First-principles data

Mo3WSSe7 (Pm, #6) / GFN1-xTB (tight binding) (remark: doubtful: it relaxed to a cell whose proportions differ from the given one's by over 8%) / volume per atom: 19 Å³ per atom
MgPb2S2Se (Immm, #71) / SevenNet-l3i5 (machine-learned potential) / volume per atom: 25 Å³ per atom
ScTi2PtN (I4/mcm, #140) / r2SCAN / volume per atom: 14 Å³ per atom
LaAg2Al2 (I4/mmm), +1% uniaxial strain along [110] / MACE-MPA-0 (machine-learned potential) / volume per atom: 22 Å³ per atom
Ta5Mo2 (R-3m) / r2SCAN / volume per atom: 17 Å³ per atom
Mg3Y (Pm-3m) / PET-MAD-S 1.6 (machine-learned potential) / volume per atom: 26 Å³ per atom
orthorhombic Sb2Se3 (Pnma), -1% uniaxial strain along [001] / r2SCAN+D3(BJ) / volume per atom: 28 Å³ per atom [expt.: unstrained Sb2Se3 (Pnma): volume = 26.92 Å³/atom (diffraction)]
3R-MoSe2, -1.6% uniaxial strain along [0001] / r2SCAN+D3(BJ) / volume per atom: 20 Å³ per atom
K2GeBr4 (C2/m, #12), +0.5% biaxial strain in the (001) plane / PET-MAD-S 1.6 (machine-learned potential) / volume per atom: 32 Å³ per atom
ordered Mo0.75W0.25O3 (Cm, #8) / PBEsol / volume per atom: 14 Å³ per atom
I2Br (P1, #1) / rVV10 / volume per atom: 41 Å³ per atom
BaZnIn (C2/m) / HISS / volume per atom: 30 Å³ per atom
TiMo3 (Fm-3m, #225) / r2SCAN / volume per atom: 16 Å³ per atom
MgNiP (I4/mmm, #139) / r2SCAN / volume per atom: 14 Å³ per atom
Ti3Co6Ni2Pt (C2/m, #12) / r2SCAN (remark: doubtful) / volume per atom: 12 Å³ per atom
CdPtIn (F-43m) / r2SCAN+rVV10+SOC / volume per atom: 21 Å³ per atom